Calculated properties

Compound & Symmetry & Case & Theory & Remark & Result & observed \\
\hline
hexagonal ZrCu₂Sb & P6₃/mmc, hexagonal & - & PBEsol & - & frequency of the lowest Γ-point optical mode (negative values denote imaginary frequencies) 67.04 cm⁻¹ & - \\
orthorhombic SiH₃Cl & Cmc2₁, orthorhombic & - & r2SCAN+rVV10 & - & average electron effective mass 0.73 m_e & - \\
Fe3Co4Sn2 & P-3m1 & - & OFR2 & - & DOS within ~0.2 eV of EF 0.546 states/eV per atom; spin polarization near the Fermi level -31.84 %; highest spin moment of any atom 2.928 Bohr magnetons & - \\
tetragonal HgSnSTe & P4/mmm, tetragonal & - & LAK & doubtful: it includes the strain energy of another functional's geometry & formation energy from the elements 0.02 eV atom⁻¹ & - \\
rhombohedral BaCoF₆ & R3̄m, rhombohedral & - & r2SCAN & doubtful & calculated electronic band gap 0.86 eV & - \\
rhombohedral BaAl₂ZrO₆ & R3̄, rhombohedral & - & PBEsol & - & frequency of the lowest Γ-point optical mode (negative values denote imaginary frequencies) 75.83 cm⁻¹; relative permittivity εr (electronic contribution, averaged over directions) 3.394; strong-absorption edge at α = 10 × 10⁴ cm⁻¹ 4.931 eV; 589 nm reflectivity 10.31 %; refractive index n (λ = 589 nm) 1.946; absorption index k at 589 nm 0.000 & - \\
monoclinic Sr₂NbN₃ & C2/c, monoclinic & ε_biax = +2% in the (001) plane & r2SCAN & - & calculated minimum direct energy gap 2.749 eV & - \\
tetragonal FePb₂TaO₆ & I4/m, tetragonal & - & HSE06 & not the ground state & calculated electronic band gap 2.34 eV & - \\
trigonal Ba₃SrGe₂O₆ & P3̄m1, trigonal & ε_biax = -2% in the (101̄0) plane & PBEsol & - & calculated minimum direct energy gap 2.338 eV & - \\
monoclinic Na₅BiO₅ & C2/m, monoclinic & - & DD-r2SCANH & - & calculated minimum direct energy gap 3.588 eV & - \\
tetragonal ZnSnBi₂ & I4̄2d, tetragonal & - & r2SCAN & - & calculated electronic band gap 0.00 eV & - \\
YAlCl6 & C2 & +1% biaxial strain in the (001) plane & HSE06+D3 & doubtful & direction-averaged hole mass mh (harmonic mean) 2.129 m_e & - \\
orthorhombic Sc₂CoAgAl₄ & Amm2, orthorhombic & - & r2SCAN & - & calculated electronic band gap 0.00 eV & - \\
orthorhombic TaCoNi & Cmcm, orthorhombic & - & PBEsol & without LO-TO splitting & top zone-centre optical mode 334 cm⁻¹ & - \\
K2O & R-3m & - & HSE06 & - & formation energy from the elements -0.92 eV atom⁻¹ & K2O (Fm-3m): formation enthalpy = -361.5 kJ/mol, or -1.249 eV/atom (298 K) \\
LaCrO3 & R-3c & - & LDA & doubtful: it includes the strain energy of another functional's geometry & formation energy from the elements -3.09 eV atom⁻¹ & LaCrO3 (Pnma): formation enthalpy = -1536 kJ/mol (298.15 K, from solid-state cell emf measured at 875-1175 K) \\
fcc Fe & Fm3̄m, cubic & -1.5% uniaxial deformation along [110] & PBEsol & - & total magnetic moment per atom 0.36 μ_B/atom & Fe (fcc, Fm-3m): saturation moment per atom = 2.5 μB (film, metastable fcc, epitaxial, high-spin, lattice constant 3.65 A) \\
monoclinic HfScCu₂Si₂ & P2₁/m, monoclinic & - & vdW-DF-C09 & - & DOS within ~0.4 eV of EF 0.444 states/eV per atom & - \\
C2H6Cl2SO & P21 & at 4 GPa & r2SCAN+D3(BJ) & - & V/N 10.4 Å³ per atom & - \\
C9H5N & P-1 & at 2 GPa & r2SCAN+rVV10 & doubtful & average electron effective mass 2.70 m_e & - \\
Fe3AlInSi3 & P-1 & +2% biaxial strain in the (001) plane & PBEsol & - & mean in-plane normal stress in the tension-positive convention 6.186 GPa & - \\
orthorhombic Pd₅Ag₂Cu₂Sn₃ & Imm2, orthorhombic & +2.4% uniaxial deformation along [001] & PBEsol & - & DOS within ~0.4 eV of EF 0.374 states/eV per atom; energy relative to the unstrained structure 1.615 meV/atom; uniaxial stress (tension positive) 1.478 GPa & - \\
tetragonal PtPd₂Ga & P4/mmm, tetragonal & - & rMS-RPBEl & - & DOS within ~0.2 eV of EF 0.855 states/eV per atom; average Fermi velocity 3.386 10⁵ m/s & - \\
rhombohedral EuOF & - & - & SevenNet-l3i5 (machine-learned potential) & - & V/N 14.7 Å³ per atom & - \\